| formula | symmetry | functional | remark | result | measured |
|---|---|---|---|---|---|
| fcc Ar | Fm-3m | DFT-HSE06 | - | calculated E$_{g}$^dir 10.41 eV; calculated fundamental gap including spin–orbit effects 10.35 eV | band gap = 14.2 eV (exciton series limit in absorption and reflection) |
| HoAuSn | P63mc | DFT-HSE06 | 4f levels left out | calculated band-gap energy 0.00 eV | - |